Calculated properties

1. monoclinic KCuH2O2 in C2, no. 5: PBE+U+D3(BJ) computed VBM–CBM gap 2.71 eV
2. zinc-blende AlAs in F-43m, no. 216, -2% equibiaxial strain in (001): GW (G0W0 from LDA) computed VBM–CBM gap 1.76 eV [measured: unstrained AlAs (F-43m): band gap 2.17 eV (300 K)]
3. monoclinic W4SeTe7 in Pm, no. 6, -3% equibiaxial strain in (001): LDA computed VBM–CBM gap 0.00 eV
4. CdHgBeTe3 in P3m1, -0.75% uniaxial strain along [1-100]: TPSS computed VBM–CBM gap 0.53 eV
5. In3AlB2N6 in Amm2, on the lattice of Ga3AlB2N6: rev-vdW-DF2 computed VBM–CBM gap 0.38 eV
6. BiSeCl in Pnma, at 6 GPa: r2SCAN computed VBM–CBM gap 1.32 eV
7. trigonal HgMg3S2Se2 in P3m1, no. 156, (11-20) plane strained biaxially by -3%, remaining dimensions unchanged: TPSS computed VBM–CBM gap 1.33 eV
8. orthorhombic GeSc2SeTe3 in Imm2, no. 44, -0.8% axial strain in the [010] direction: PBEsol (remark: doubtful: the gap is so narrow that the bands may be crossed or inverted) computed VBM–CBM gap 0.06 eV
9. LuTaO4 in P2/c: r2SCAN computed VBM–CBM gap 4.81 eV
10. ferroelectric orthorhombic HfO2: PBEsol computed VBM–CBM gap 4.25 eV [measured: HfO2 (monoclinic, P21/c): band gap 5.7 eV]
11. tetragonal SnCdSeTe in P4mm, no. 99: HSE06 computed VBM–CBM gap 0.00 eV
12. monoclinic Pb2SSe in C2/m, no. 12, +1% equibiaxial strain in (001): r2SCAN computed VBM–CBM gap 0.62 eV [measured: unstrained PbS0.5Se0.5 (alloy, Fm-3m): band gap 0.33 eV (300 K)]
13. MgScInC in P-6m2: PBEsol computed VBM–CBM gap 0.00 eV
14. rhombohedral PtNi3Al4 intermetallic in R3, no. 146, lattice parameters set to PtNi3Ga4 values: LDA (VWN) computed VBM–CBM gap 0.00 eV
15. orthorhombic GeSiO4 in Cmmm, no. 65, +1.5% [100] uniaxial strain, lateral dimensions fixed: HSE06 computed VBM–CBM gap 4.22 eV
16. alpha-Ga2O3 in R-3c, no. 167, (0001) plane strained biaxially by +3%, remaining dimensions unchanged: r2SCAN computed VBM–CBM gap 2.68 eV [measured: unstrained Ga2O3 (α, corundum, R-3c): band gap 5.1 eV]
17. BiSbTe3 in R3m: PBE+D3(BJ) (remark: doubtful: the gap is so narrow that the bands may be crossed or inverted) computed VBM–CBM gap 0.08 eV
18. CdZnO2 in R3m, on the lattice of MgZnO2: r2SCAN computed VBM–CBM gap 0.00 eV
19. trigonal Ga2PAs in P3m1, no. 156, +1.6% axial strain in the [0001] direction: PBEsol computed VBM–CBM gap 0.75 eV [measured: unstrained Ga2PAs (alloy, F-43m): band gap 2.0 eV (300 K)]
20. Pb2LaNbO6 in C2/m, on the lattice of Ba2LaNbO6: HSE06@PBE computed VBM–CBM gap 2.99 eV
21. Pb3ZnO4 in Cm: LDA computed VBM–CBM gap 0.77 eV
22. TiMo3Se8 in P-6m2: GFN1-xTB (tight binding) (remark: doubtful: it relaxed to a cell whose proportions differ from the given one's by over 8%) computed VBM–CBM gap 0.00 eV
23. WTe2, sheet: HSE06@PBE computed VBM–CBM gap 1.78 eV
24. rhombohedral Mg2Zn3O5 (magnesium zinc oxide) in R3m, no. 160, at 6 gigapascals: PBE computed VBM–CBM gap 1.40 eV [measured: Zn0.6Mg0.4O (alloy, wurtzite, P63mc): optical gap 4.35 eV (film, 298 K, approximate, excitonic absorption edge, barrier layers, optical transmittance)]